Computed values

chromium(III) tantalate (CrTaO₄) in Cmmm, biaxially strained by -1% in the (001) plane; r²SCAN; largest spin moment on one atom: 2.858 μB
BaAg2PAs in I4mm; DFT-LDA; energy of formation: -0.52 eV per atom
InB₂P₃ in R3; PET-MAD-S 1.6 (machine-learned potential); volume: 16.0 Å³ per atom
B₆AlSb₇ in Cm; PET-OMat-S (machine-learned potential); volume: 19.8 Å³ per atom
MgSnS3 in P1; GGA-PBEsol (remark: doubtful: it relaxed to a cell whose proportions differ from the given one's by over 8%); calculated band gap: 0.87 eV
YAlN₂ in P3m1; MACE-MPA-0 (machine-learned potential); energy of formation: -1.25 eV per atom
ordered In₀.₇₅Ga₀.₂₅As₀.₂₅Sb₀.₇₅ in Cm, -0.75% [100] uniaxial strain; GGA-PBEsol; volume: 31.3 Å³ per atom
germanium carbide (GeC) in F4̄3m, lattice parameters set to SiC values; PET-MAD-S 1.6+D3(BJ) (machine-learned potential); shear modulus (Hill average): 183.7 GPa; Young's modulus (Hill average): 469.5 GPa; elastic constant C11: 500.4 GPa; elastic constant C12: 279.1 GPa; elastic constant C44: 258.0 GPa; Poisson's ratio (Hill average): 0.278
Mn₃RhN in Pm3̄m; PET-OMat-S (machine-learned potential); volume: 11.9 Å³ per atom
Ag₁₁CuSn₄ in Fmm2; r2SCAN+SOC; density of states within about 0.4 eV of the Fermi level: 0.244 states/eV per atom
nickel monosilicide (NiSi) in Pmmn, biaxially strained by +1.2% in the (100) plane; GGA-PBEsol; volume: 11.3 Å³ per atom [experiment: unstrained NiSi (Pnma): volume 12.09 Å³/atom (diffraction)]
copper(I) chromite (CuCrO₂) in C2/m; optB88-vdW+U; calculated band gap: 2.47 eV [experiment: CuCrO2 (R-3m): band gap 3.2 eV]
lead(II) selenide (PbSe), two-dimensional (2D) nanosheet, both in-plane lattice constants changed by +2.4%; optB88-vdW; mean electron mass: 0.14 electron masses
ordered BiSbSe₁.₅Te₁.₅ in Cm, -3% [010] uniaxial strain; LAK; calculated band gap: 0.32 eV
Sr₆V₃FeO₁₄ in Amm2; r²SCAN; net moment: 0.29 μB per atom
CuAlNBr in I212121, +1.6% biaxial strain in the (001) plane; GGA-PBEsol; volume: 16.5 Å³ per atom
C15 NaPt2 in Fd-3m, at 2.5 GPa; PW91; bulk modulus: 133 GPa
Cd₂PI in R3m, +1% [11̄00] uniaxial strain; GGA-PBEsol; volume: 30.8 Å³ per atom
indium(II) telluride (InTe) in Pnnm; HSE06@PBE (remark: doubtful); calculated smallest direct gap: 1.384 eV [experiment: InTe (I4/mcm): band gap 0.22 eV (polycrystal, optical absorption)]
CdZnMnO₄ in P4₁22; r²SCAN; largest spin moment on one atom: 2.950 μB
manganese diboride (MnB₂) in P6/mmm, biaxially strained by -3% in the (0001) plane; AM05; density of states within about 0.4 eV of the Fermi level: 0.296 states/eV per atom; largest spin moment on one atom: 2.029 μB; energy relative to the unstrained cell: 26.50 meV/atom; mean in-plane stress, positive in tension: -19.36 GPa [experiment: unstrained MnB2 (P6/mmm): ordered moment 2.6 μB (powder, for Mn, neutron diffraction)]
CdI2-type platinum(IV) selenide, biaxially strained by +2.4% in the (0001) plane; DFT-LDA; volume: 19.5 Å³ per atom [experiment: unstrained PtSe2 (P-3m1): volume 20.18 Å³/atom (diffraction)]
magnesium germanium nitride (MgGeN₂) in P3m1, biaxially strained by +1% in the (0001) plane; GW (G0W0 from PBE); calculated smallest direct gap: 0.845 eV [experiment: MgGeN2 (Pna21): band gap 4.28 eV (film, optical transmittance)]
SnCd₄S₄Se in R3m; DFT-LDA; density of states within about 0.2 eV of the Fermi level: 0.119 states/eV per atom